Compound  Space group  Case  experimental value  Method  Remark  Result
tetragonal perovskite BaTiO$_3$  -  (100) plane strained biaxially by +3%, remaining dimensions unchanged  -  revPBE  doubtful  hole effective mass (harmonic mean over directions) 1.246 m0
Cs$_2$PbSe$_3$  C2/m  in the unit cell of Cs$_2$SnSe$_3$  -  GGA-PBEsol  doubtful  hole effective mass (harmonic mean over directions) 0.449 m0
Cd$_3$MgS$_2$Se$_2$  P3m1  -  -  PBEsol+U  -  hole effective mass (harmonic mean over directions) 0.351 m0
Na$_3$WN$_3$  Cc  (010) plane strained biaxially by +1.5%  -  GGA-PBE  doubtful  hole effective mass (harmonic mean over directions) 3.406 m0
Bi2Sb4SeTe8  Cm  -  -  r2SCAN+rVV10  -  hole effective mass (harmonic mean over directions) 0.154 m0
GaAlN$_2$  P3m1  (0001) plane strained biaxially by -1.5%  -  revPBE+D3(BJ)  -  hole effective mass (harmonic mean over directions) 0.679 m0
BiBr3  P6322  -4.5% biaxial strain in the (0001) plane  -  LDA  -  hole effective mass (harmonic mean over directions) 3.034 m0; strain energy E$_s$ 18.24 meV/atom; ⟨σ$_∥$⟩ (tension positive) -2.147 GPa
Ag2ThN2  P-3  at 6 GPa  -  r²SCAN  -  hole effective mass (harmonic mean over directions) 1.067 m0
Hf$_2$ZrTiO$_8$  P-42m  -  -  GGA-PBEsol  doubtful  hole effective mass (harmonic mean over directions) 2.294 m0
HfTi$_3$O$_8$  Cm  (100) plane strained biaxially by -0.5%  -  GFN1-xTB (tight binding)  doubtful  hole effective mass (harmonic mean over directions) 3.715 m0
Cu$_2$MnGeS$_4$  Pmn2$_1$  shear strain of +4.5% between the [001] and [100] directions  -  GGA-PBE  doubtful: the gap is so narrow that the bands may be inverted  hole effective mass (harmonic mean over directions) 0.329 m0
LuScAl$_2$O$_6$  I-42m  -  -  GGA-PBEsol  -  hole effective mass (harmonic mean over directions) 1.094 m0
In$_2$AlGaO$_6$  R3  (0001) plane strained biaxially by -3%  -  GGA-PBE  doubtful  hole effective mass (harmonic mean over directions) 2.083 m0; strain energy E$_s$ 26.73 meV/atom
Li$_8$TiGeO$_8$  Amm2  -  -  PBEsol+U  doubtful  hole effective mass (harmonic mean over directions) 2.946 m0
Ba2SrHf3O9  P4/mmm  -  -  GGA-PBE  doubtful  hole effective mass (harmonic mean over directions) 1.312 m0
Al$_3$PAs$_2$  P3m1  -  -  MS2  -  hole effective mass (harmonic mean over directions) 0.349 m0
MgZn$_2$Se$_3$  Imm2  ε = +4.5% along [001], all other strain components zero  -  r²SCAN  -  hole effective mass (harmonic mean over directions) 0.366 m0; strain energy E$_s$ 11.55 meV/atom; uniaxial stress (+ tensile, − compressive) 3.497 GPa
In2GaAl3N6  Cm  -1.5% biaxial strain in the (001) plane  -  PBE+D3  doubtful  hole effective mass (harmonic mean over directions) 1.150 m0
Ba$_2$ZnTeO$_6$  Fm-3m  -  -  r²SCAN  -  hole effective mass (harmonic mean over directions) 1.256 m0
GeC  R-3m  at 4.5 gigapascals  -  LDA  -  hole effective mass (harmonic mean over directions) 0.696 m0
TiGeSiO$_6$  P2  ε = -3% along [010], all other strain components zero  -  r²SCAN  doubtful  hole effective mass (harmonic mean over directions) 2.715 m0; strain energy E$_s$ 7.378 meV/atom
PbAl$_2$ZrO$_6$  Imm2  -  -  GGA-PBE  -  hole effective mass (harmonic mean over directions) 1.273 m0
Ba$_2$ScTaO$_6$  P4/mmm  (001) plane strained biaxially by -2.4%  -  r²SCAN  doubtful  hole effective mass (harmonic mean over directions) 1.611 m0
Cs2PtC2  P-3m1  -1.5% biaxial strain in the (10-10) plane  -  GLLB-SC  doubtful  hole effective mass (harmonic mean over directions) 0.509 m0
LiAgF$_2$  R-3m  ε = -3% along [1-100], all other strain components zero  -  RPBE  doubtful  hole effective mass (harmonic mean over directions) 1.311 m0
SnSiO$_4$  F222  -  -  PBE+D3(BJ)  doubtful  hole effective mass (harmonic mean over directions) 2.174 m0
PbCdSe2  R-3m  -  -  TPSS  -  hole effective mass (harmonic mean over directions) 0.373 m0
cubic BaSnO$_3$  -  uniaxial [001] strain of -1%  -  revPBE  doubtful  hole effective mass (harmonic mean over directions) 1.036 m0
PbZnS$_2$  P3m1  -  -  GGA-PBE  -  hole effective mass (harmonic mean over directions) 0.618 m0
KBiHf$_2$O$_6$  P4/mmm  -  -  LAK  doubtful  hole effective mass (harmonic mean over directions) 1.734 m0
W$_3$MoS$_6$Se$_2$  Imm2  (010) plane strained biaxially by -1%  -  LDA  -  hole effective mass (harmonic mean over directions) 0.744 m0; strain energy E$_s$ 3.294 meV/atom; ⟨σ$_∥$⟩ (tension positive) -3.047 GPa
wurtzite CdS  P63mc  -  hole mass 0.8 m_e (wurtzite), shear modulus 15 GPa (hexagonal, polycrystal, 293 K), Young's modulus 45 GPa, C11 90.7 GPa, C12 58.1 GPa (wurtzite, 300 K)  GGA-PBE  -  hole effective mass (harmonic mean over directions) 0.339 m0; polycrystalline shear modulus in the Voigt-Reuss-Hill approximation 17.27 GPa; E$_{Hill}$ 46.75 GPa; single-crystal elastic constant C11 77.83 GPa; single-crystal elastic constant C12 44.40 GPa